Calculated properties

Task: estimate the DFT (PBE) result for Zr3Ge3N8 [Imm2, no. 44] (uniaxial [001] strain of +2%, laterally clamped) (remark: doubtful).
Answer: hole eff. mass (directional harmonic avg.) 2.372 m0

Task: estimate the DFT (PBEsol) result for PbSb2O6-type CaSb2O6 [P-31m].
Answer: minimum optical phonon frequency ω_min at the Γ point (imaginary modes negative) 136.6 cm-1, average ε_∞ 3.609, directionally averaged long-wavelength refractive index 1.900 and n_e − n_o -0.189

Q: What does r2SCAN meta-GGA give for NbHf5C6 [C2/m, no. 12] (biaxial ε_∥ = -1%, (001) plane)?
A: The a-axis lattice constant is 16.75 Å, the b lattice parameter is 3.223 Å, the c lattice constant is 5.658 Å, the density is 12.17 g/cc, the average nearest-neighbor distance ⟨d_NN⟩ is 2.277 Å and the shortest C nearest-neighbour distance is 2.258 Å.

Q: What does DFT (PBEsol) give for K2NiF4-type strontium orthostannate [I4/mmm, no. 139] (biaxial ε_∥ = +1.2%, (100) plane)?
A: The hole eff. mass (directional harmonic avg.) is 1.327 m0, the strain energy is 3.327 meV/atom and the direction-averaged in-plane stress σ_ip (positive for tension) is 3.159 GPa.

Q: What does r2SCAN meta-GGA give for SnGeSi2O8 [P3] (at 8 GPa)?
A: The computed smallest direct gap is 3.705 eV.

Task: estimate the HSE06 hybrid DFT result for yttrium orthoaluminate [R-3, no. 148] (pressurized to 4.5 GPa).
Answer: computed energy gap 6.53 eV

Q: What does PET-OMat-S (machine-learned potential) give for Fe6ZrSi6 [P6/mmm, no. 191] (remark: not the ground state)?
A: The volume is 12.3 Å³/atom.

Q: What does DFT (PBEsol) give for Ga2PAs [Cm, no. 8]?
A: The electron effective mass m* is 0.15 m0.

Task: estimate the SevenNet-0 (machine-learned potential) result for Ni3SO6 [R3, no. 146] (remark: not the ground state; without LO-TO splitting).
Answer: maximum zone-center phonon frequency (no LO-TO splitting) 796 cm-1

Q: What does r2SCAN meta-GGA give for RuTiCa2O6 [P4/mmm, no. 123]?
A: The mean density of states in a window of roughly ±0.2 eV centred on E_F is 0.127 states/eV per atom and the spin polarization ratio near the Fermi energy is -90.54 %.

Q: What does PBEsol+D3(BJ) give for AlGa2Sb3 [P3m1, no. 156]?
A: The computed smallest direct gap is 0.462 eV.

Task: estimate the DFT (PBE) result for Ru2IrCuAl2 [P4/mmm].
Answer: mean density of states in a window of roughly ±0.2 eV centred on E_F 1.033 states/eV per atom, Drude plasma energy ħω_p averaged over directions 5.336 eV, free-carrier plasma energy in the ab plane 5.861 eV, directionally averaged resistivity–mean free path product 7.951 10⁻¹⁶ Ω m², ρλ figure of merit for basal-plane transport 6.605 10⁻¹⁶ Ω m² and ρλ along the c-axis 13.42 10⁻¹⁶ Ω m²

Task: estimate the PET-MAD-S 1.6 (machine-learned potential) result for VNbC2 [P4/mmm] (on the lattice of TaNbC2).
Answer: c44 102.9 GPa, Poisson's ratio (Hill) 0.268, speed of sound (longitudinal, polycrystalline) 8.004 km/s, aggregate shear-wave velocity V_S 4.504 km/s and Θ_D (elastic) 666.7 K

Task: estimate the DFT (PBEsol) result for Ta3Ge [Pm-3n] (on the lattice of V3Ge).
Answer: mean density of states in a window of roughly ±0.2 eV centred on E_F 0.898 states/eV per atom

Task: estimate the PBE+D3(BJ) result for MoReS2Te2 [P3m1] (-0.8% uniaxial strain along [0001]).
Answer: strain averaged over the two transverse directions 0.108 %

Task: estimate the DFT-LDA result for In5AsSb4 [P4/mmm, no. 123].
Answer: a-axis lattice constant 3.835 Å, c lattice constant 16.62 Å, density 7.717 g/cc and average nearest-neighbor distance ⟨d_NN⟩ 3.150 Å

Task: estimate the DFT (PBE) result for Pt3As2Se2 [I213].
Answer: density 10.76 g/cc, average nearest-neighbor distance ⟨d_NN⟩ 2.482 Å, a-axis lattice constant 8.200 Å and average distance from the As site to its 6 nearest neighbors 2.852 Å

Task: estimate the PBE+U result for MgCdV3O8 [P63mc].
Answer: highest spin magnetic moment among all atomic sites 1.030 μB

Q: What does PET-MAD-S 1.6 (machine-learned potential) give for TaNbCN [P3m1] (at 7.5 GPa)?
A: The volume is 10.6 Å³/atom.

Task: estimate the PW91 result for zinc sulfide [P63/mmc, no. 194] (remark: doubtful: it includes the strain energy of another functional's geometry).
Answer: structural energy difference relative to the R3m form 342.6 meV/atom

Task: estimate the DFT-LDA result for NbMoSr2O6 [P4/mmm, no. 123].
Answer: volume 12.4 Å³/atom

Task: estimate the rev-vdW-DF2 result for TiNbS4 [P-6m2, no. 187].
Answer: volume 19.1 Å³/atom

Q: What does DFT (PBEsol) give for nickel oxide [P42/mmc, no. 131]?
A: The volume is 9.6 Å³/atom.
As measured, NiO (Fm-3m) has a volume of 9.12 Å³/atom (diffraction).

Task: estimate the MACE-MPA-0 (machine-learned potential) result for NbHf3N2 [Amm2, no. 38].
Answer: volume 15.1 Å³/atom